Calculated properties

Calculations on an antimony substitutional on lutetium in fergusonite LuNbO4 (with 25% antimony) with DFT-HSE06 yield a lattice constant a of 6.962 Å, a lattice constant b of 10.92 Å, a lattice constant c of 5.016 Å, a mean distance from the doped site to its 8 nearest neighbours of 2.419 Å and a change in volume per atom of 1.687 %. With DFT-r2SCAN, we obtain for the Te_Se defect (next to 2 Cd and 4 Mg) in monoclinic Cd₄Mg₂S₃Se₃ (P2/m, #10) (1 in 6) a lattice constant a of 6.796 Å, a lattice constant b of 3.927 Å, a lattice constant c of 9.605 Å, a mean distance from the doped site to its 6 nearest neighbours of 2.852 Å and a change in volume per atom of 2.274 %. Calculations on the Mn_Fe defect in hexagonal niobium iron silicide (Nb₂Fe₃Si) (P6₃/mmc, #194) (1 in 18) with DFT-PBEsol (remark: doubtful) yield a lattice constant a of 4.777 Å, a lattice constant c of 7.760 Å, a mean distance from the doped site to its 6 nearest neighbours of 2.401 Å and a change in volume per atom of 0.115 %. Calculations on Cd2P3I (C2/c) with DFT-r2SCAN yield a lattice constant a of 8.317 Å, a lattice constant b of 9.358 Å and a lattice constant c of 7.579 Å. In the lab, it shows a = 8.243, b = 9.334, c = 7.516 Å (on the paper's own axes). Calculations on cubic Ta-Al compound TaAl₇ (Fm-3m, #225) with DFT-r2SCAN yield a lattice constant a of 7.995 Å. With DFT-r2SCAN, we obtain for the Zn_Al defect (site 1 of 2) in rhombohedral ordered In₁.₅Al₀.₅O₃ (R-3, #148) (1 in 4) a lattice constant a of 8.900 Å, a lattice constant c of 10.53 Å, a mean distance from the doped site to its 6 nearest neighbours of 2.030 Å and a change in volume per atom of 1.399 %. Calculations on the Y_Nb defect in monoclinic niobium oxide (Nb₂O₅) (C2/m, #12) (1 in 8) with DFT-HSE06 yield a lattice constant a of 9.110 Å, a lattice constant b of 6.614 Å, a mean distance from the doped site to its 5 nearest neighbours of 2.182 Å and a change in volume per atom of 12.26 %. Calculations on the Sn_Mg defect in tetragonal Mg-Pt-Ag compound Mg₂Pt₉Ag (P4/mmm, #123) (1 in 8) with DFT-r2SCAN yield a lattice constant a of 3.947 Å, a lattice constant c of 11.87 Å, a mean distance from the doped site to its 12 nearest neighbours of 2.808 Å and a change in volume per atom of 0.633 %. With DFT-r2SCAN, we obtain for tetragonal Y-Au-Cu compound Y₅AuCu₄ (P4/mmm, #123) a lattice constant a of 3.491 Å, a lattice constant c of 17.47 Å, a density of 6.987 g/cm³, a mean distance to the nearest neighbour of 3.013 Å and a shortest distance between two atoms of 2.997 Å. Calculations on cubic magnesium chromium telluride (MgCr₅Te₈) (F-43m, #216) with DFT-r2SCAN yield a lattice constant a of 11.54 Å, a density of 5.637 g/cm³, a mean distance to the nearest neighbour of 2.730 Å and a mean distance from Te to its 4 nearest neighbours of 2.753 Å. With DFT-PBEsol, we obtain for the Cd_Ga defect in tetragonal Au-Ga compound AuGa₂ (I4/mmm, #139) (under -1% of biaxial strain in the (001) plane, 1 in 16) a lattice constant a of 4.258 Å, a lattice constant c of 6.283 Å, a mean distance from the doped site to its 4 nearest neighbours of 2.720 Å and a change in volume per atom of 0.764 %. With DFT-PBEsol, we obtain for the Ga_Fe defect in L10 FeNi (P4/mmm, #123) (1 in 16) a lattice constant a of 2.479 Å, a lattice constant c of 3.527 Å, a mean distance from the doped site to its 12 nearest neighbours of 2.507 Å and a change in volume per atom of 0.642 %. Calculations on Cd substituting for Au in Zr2PdAu (P4/mmm) (1 in 8) with DFT-r2SCAN yield a lattice constant a of 4.344 Å, a lattice constant c of 4.016 Å, a mean distance from the doped site to its 12 nearest neighbours of 3.016 Å and a change in volume per atom of 0.465 %. Calculations on monoclinic MoS₃SeV (Cm, #8) with r2SCAN+D3(BJ) yield a lattice constant a of 5.557 Å, a lattice constant b of 3.208 Å, a lattice constant c of 12.36 Å, a density of 4.909 g/cm³, a mean distance to the nearest neighbour of 2.399 Å and a mean distance from V to its 6 nearest neighbours of 2.362 Å. Calculations on the Ta_Mo defect in hexagonal tin tungsten molybdenum sulfide (SnW₂MoS₈) (P-6m2, #187) (1 in 4) with r2SCAN+D3(BJ) yield a lattice constant a of 3.282 Å, a lattice constant c of 24.50 Å, a mean distance from the doped site to its 6 nearest neighbours of 2.449 Å and a change in volume per atom of 0.162 %. Calculations on monoclinic ordered GaTe₀.₃₇₅Se₀.₆₂₅ (Pm, #6) with r2SCAN+D3(BJ) yield a lattice constant a of 6.711 Å, a lattice constant b of 3.884 Å and a lattice constant c of 16.43 Å.